{"formula": "MnSi₂", "sg": "I4/mmm, tetragonal", "case": "(001)-oriented surface, film 3.7 angstroms in thickness", "xc": "HSE06", "work function Φ [eV]": 4.86}
{"formula": "NbTa₂SiC₄", "sg": "P3m1, trigonal", "case": "phosphorus substituting for carbon (PC) (next to 1 Nb and 3 Ta), sublattice concentration 1/16", "xc": "r²SCAN+SOC", "remark": "doubtful: it includes the strain energy of another functional's geometry", "substitutional energy [eV]": 0.79}
{"formula": "RhNbZr₂", "sg": "P4/mmm, tetragonal", "case": "(110)-oriented surface, film 11.6 angstroms in thickness", "xc": "r²SCAN", "nearest-neighbor distance averaged over all atoms [Å]": 2.793, "slab thickness d between the centres of the outermost atoms [Å]": 9.478, "minimum nearest-neighbour distance [Å]": 2.692}
{"formula": "ordered Ba₀.₅Ca₀.₅O", "sg": "Pnma, orthorhombic", "case": "(010)-oriented surface, film 7.3 angstroms in thickness", "xc": "HSEsol", "calculated band gap [eV]": 2.63}
{"formula": "PtK₂", "sg": "Fm3̄m, cubic", "case": "(311)-oriented surface, film 11.3 angstroms in thickness", "xc": "r²SCAN", "surface energy σ [J/m²]": 0.44}
{"formula": "C14 Cr₂Ti", "case": "(101̄0)-oriented surface, film 8.4 angstroms in thickness", "xc": "LDA", "remark": "doubtful: it includes the strain energy of another functional's geometry", "surface energy σ [J/m²]": 3.26}
{"formula": "Sn₃Zn₄AuSr₂", "sg": "C222, orthorhombic", "case": "cobalt substituting for zinc (CoZn) (site 2 of 3), sublattice concentration 1/12", "xc": "r²SCAN", "substitutional energy [eV]": 0.61}
{"formula": "ULi₄O₅", "sg": "I4/m, tetragonal", "case": "hydrogen substituting for oxygen (HO) (next to 5 Li and 1 U), sublattice concentration 1/20", "xc": "GGA-PBEsol", "a-axis lattice constant [Å]": 6.716, "c lattice constant [Å]": 4.402, "mean dopant-site bond length (CN = 6) [Å]": 2.252, "relative change in volume per atom [%]": 0.741}
{"formula": "Sc₂MgSe", "sg": "R3̄m, rhombohedral", "case": "(112̄0)-oriented surface, film 3.6 angstroms in thickness", "xc": "LDA", "remark": "doubtful: it includes the strain energy of another functional's geometry", "surface energy σ [J/m²]": 1.10}
{"formula": "ordered BaMg₀.₇₅Cd₀.₂₅", "sg": "Im3̄m, cubic", "xc": "BEEF-vdW", "isotropic aggregate VS [km s⁻¹]": 1.702, "ΘD (elastic) [K]": 163.2}
{"formula": "GaFe₁₂Ge₃", "sg": "Imm2, orthorhombic", "xc": "GGA-PBEsol", "mean separation ⟨d⟩ between gallium and its 12 closest neighbors [Å]": 2.558}
{"formula": "Rb2TaF2Br4", "sg": "C2/m", "case": "Te substituting for Br (site 2 of 2), 1 in 16", "xc": "r²SCAN", "DOS near EF (about ±0.4 eV) [states/eV per atom]": 0.256}
{"formula": "CaGe2O5", "sg": "Pbam", "xc": "RS-DDH", "calculated largest Eg near the Fermi energy [eV]": 5.870, "calculated HOMO-LUMO energy gap ΔEHL [eV]": 5.870}
{"formula": "Al₃InP₃Sb", "sg": "R3m, rhombohedral", "case": "(112̄0)-oriented surface, film 10.1 angstroms in thickness", "xc": "r²SCAN", "conduction band minimum below the vacuum level [eV]": 4.35}
{"formula": "VZr₃HfN₅", "sg": "I4mm, tetragonal", "xc": "HSE06", "remark": "not the ground state", "highest spin moment of any atom [μB]": 2.116}
{"formula": "ZnCu₂SiS₂Se₂", "sg": "C2, monoclinic", "xc": "HSE06", "ΔHf [eV atom⁻¹]": -0.62}
{"formula": "Ca₄N₂ClI", "sg": "R3̄m, rhombohedral", "case": "neutral iodine monovacancy (VI), simulation box of 32 atoms", "xc": "B3LYP", "remark": "doubtful", "highest spin moment of any atom [μB]": 0.010}
{"formula": "Al₄RuSc₅", "sg": "P4/mmm, tetragonal", "xc": "GGA-PBEsol", "frequency of the lowest Γ-point optical mode (negative values denote imaginary frequencies) [cm⁻¹]": 87.12}
{"formula": "L12 AlNi₃", "xc": "r²SCAN", "DOS near EF (about ±0.2 eV) [states/eV per atom]": 0.583, "mean carrier speed at the Fermi energy [10⁵ m/s]": 3.103, "spin polarisation of the electronic states near the Fermi level [%]": -63.93, "highest spin moment of any atom [μB]": 0.326, "measured": "ordered moment 0.075 μB (cubic Cu3Au type (L1_2), for Ni, magnetisation)"}
{"formula": "CrNb₂TaN₂", "sg": "P4/nmm, tetragonal", "case": "(100)-oriented surface, film 9.2 angstroms in thickness", "xc": "r²SCAN", "surface energy σ [J/m²]": 2.89}
{"formula": "RuAl6Si2", "sg": "P-62m", "case": "(10-10) surface, 17.5 Å film", "xc": "r²SCAN", "DOS near EF (about ±0.2 eV) [states/eV per atom]": 0.216}
{"formula": "InAgPd₂Sc₄", "sg": "R3̄m, rhombohedral", "case": "neutral hydrogen interstitial (Hᵢ), 32-atom supercell, referenced to the pure elements", "xc": "MACE-MPA-0 (machine-learned potential)", "ΔEf [eV]": -0.30}
{"formula": "Ir₈Mg", "sg": "I4/mmm, tetragonal", "case": "(110)-oriented surface, film 11.5 angstroms in thickness", "xc": "MVS", "calculated band gap [eV]": 0.00}
{"formula": "SnCdPSb", "sg": "P1, triclinic", "case": "bismuth substituting for tin (BiSn), sublattice concentration 1/10", "xc": "HSE06", "remark": "doubtful: the cell isn't fully relaxed", "calculated largest Eg near the Fermi energy [eV]": 0.374, "calculated HOMO-LUMO energy gap ΔEHL [eV]": 0.000}
{"formula": "CoSc₂As", "sg": "Amm2, orthorhombic", "case": "phosphorus substituting for arsenic (PAs), sublattice concentration 1/6", "xc": "N12", "substitutional energy [eV]": -0.60}
{"formula": "AgAuSc", "sg": "P4/mmm, tetragonal", "xc": "SevenNet-0 (machine-learned potential)", "frequency of the lowest Γ-point optical mode (negative values denote imaginary frequencies) [cm⁻¹]": 51.06}
{"formula": "Cd₄Mg₂YLa", "sg": "P4/mmm, tetragonal", "xc": "SevenNet-0 (machine-learned potential)", "K0 [GPa]": 50}
{"formula": "BiIn3Te6", "sg": "P21/m", "case": "sheet, 1 layer", "xc": "HSE06+D3(BJ)", "conduction band minimum below the vacuum level [eV]": 4.18}
{"formula": "Ti3TaIn2C2", "sg": "P3m1", "case": "Nb substituting for Ta, 1 in 4", "xc": "vdW-DF2", "remark": "doubtful: it includes the strain energy of another functional's geometry", "substitutional energy [eV]": -0.14}
{"formula": "ZnSrCl₄", "sg": "I4₁/a, tetragonal", "case": "(001)-oriented surface, film 3.6 angstroms in thickness", "xc": "SG4", "remark": "doubtful: it includes the strain energy of another functional's geometry", "surface energy σ [J/m²]": 0.16}
{"formula": "Zr₂La₂O₅Te₂", "sg": "I4/mmm, tetragonal", "case": "neutral oxygen monovacancy (VO) (4-fold site), simulation box of 33 atoms", "xc": "DD-RSH-CAM+SOC", "calculated largest Eg near the Fermi energy [eV]": 1.759, "calculated HOMO-LUMO energy gap ΔEHL [eV]": 1.759}
{"formula": "AlB₅N₆", "sg": "P3m1, trigonal", "xc": "HSE06", "a-axis lattice constant [Å]": 2.633, "c lattice constant [Å]": 13.10}